DFT results

fluorite-type strontium fluoride, (110) biaxial strain, ε = -0.5% | DFT (r2SCAN) | calculated minimum vertical band gap 7.717 eV
calcite-type zinc carbonate, (0001) biaxial strain, ε = +2.25% | DFT-LDA | calculated minimum vertical band gap 4.507 eV
stannite Cu₂HgSnSe₄ (space group I4̄2m, #121) | r²SCAN0 | calculated minimum vertical band gap 1.125 eV [experiment: band gap = 0.17 eV (stannite, 300 K, direct)]
Al1 In1 N3 Y1 (space group P3m1, #156), (0001) biaxial strain, ε = -1% | B3LYP | calculated minimum vertical band gap 3.455 eV
S2 Se2 Ti1 Zr1 (space group P3m1, #156) | optB88-vdW (remark: doubtful: the gap is so narrow that the bands may be crossed or inverted) | calculated minimum vertical band gap 0.199 eV
silver indium tungstate (space group P2/c, #13), -2.4% (001) biaxial strain, out-of-plane dimension fixed | LAK | calculated minimum vertical band gap 2.230 eV [experiment: AgInW2O8 (P2/c): band gap = 3.12 eV (nanostructure, UV-vis diffuse reflectance)]
SnZrO3 (space group Pm-3m) | PBE0 | calculated minimum vertical band gap 3.359 eV
MgBrI (space group P3m1), -1.6% uniaxial strain along [11-20] | GW (G₀W₀@PBE) | calculated minimum vertical band gap 4.782 eV
Ag3AsSe3 (space group R3c), +1.5% biaxial strain in the (0001) plane, other dimensions held | DFT (PBEsol) | calculated minimum vertical band gap 0.875 eV
molybdenum diselenide, 2D form | HSE06@PBE | calculated minimum vertical band gap 2.095 eV
indium monosulfide, 2D form, isotropic in-plane strain of +2.4% | hybrid DFT (HSE06) | calculated minimum vertical band gap 2.553 eV
SrMg2CO (space group P3m1) | hybrid DFT (HSE06) | calculated minimum vertical band gap 0.228 eV